Simulation summary

| Crystal | Space group | Case | observed | Method | Remark | Result |
|---|---|---|---|---|---|---|
| tetragonal Al4InZn3Sr2 | P-4m2 | neutral Al vacancy (site 3 of 3), pure-element reservoirs, 30-atom supercell | - | hybrid DFT (HSE06) | doubtful: it includes the strain energy of another functional's geometry | energy of formation 0.71 eV |
| rhombohedral Zn5S2SeTe2 | R3m | - | - | hybrid DFT (HSE06) | - | formation energy per atom -0.75 eV atom⁻¹ |
| tetragonal Pt8Mn | I4/mmm | - | - | PBEsol+DMFT | - | largest paramagnetic-state d-shell local moment at long times 3.960 Bohr magnetons; maximum equal-time d-shell moment 4.064 Bohr magnetons |
| orthorhombic CuAgS | Pnma | (1 0 0) slab, 7.9 Å thick | bulk CuAgS (room-temperature orthorhombic (beta), Cmc21): band gap = 0.9 eV (optical diffuse reflectance) | sX-LDA | - | calculated band gap 0.75 eV |
| tetragonal Sn2AgPd9 | P4/mmm | neutral Sn vacancy, calculated in a cell of 24 atoms | - | HSE12s | - | electronic density of states near the Fermi level (within about 0.4 eV) 0.606 states/eV per atom |
| LaAg2Zn | R-3m | (11-20) surface, 9.1 Å film | - | HSE12+SOC | - | calculated band gap 0.00 eV |
| orthorhombic VMgO3 | Cmcm | Ti-on-vanadium substitution, 1 out of 6 | - | DD-PBE0 | doubtful | calculated widest band gap in the vicinity of the Fermi level 5.059 eV |
| tetragonal Bi2AuCa | P4/nmm | (1 0 1) slab, 12.6 Å thick | - | DFT-PBEsol | - | electronic density of states near the Fermi level (within about 0.2 eV) 0.454 states/eV per atom |